DFT (r2SCAN) gives CdAg (R3̄m, rhombohedral) a volume of 18.8 Å³ per atom. When CdAg (Pm-3m) is measured, the volume is 18.46 Å³/atom (diffraction).

Stillinger-Weber (force field) gives CdHg₅Se₂Te₄ (Cm, monoclinic) a volume of 31.7 Å³ per atom.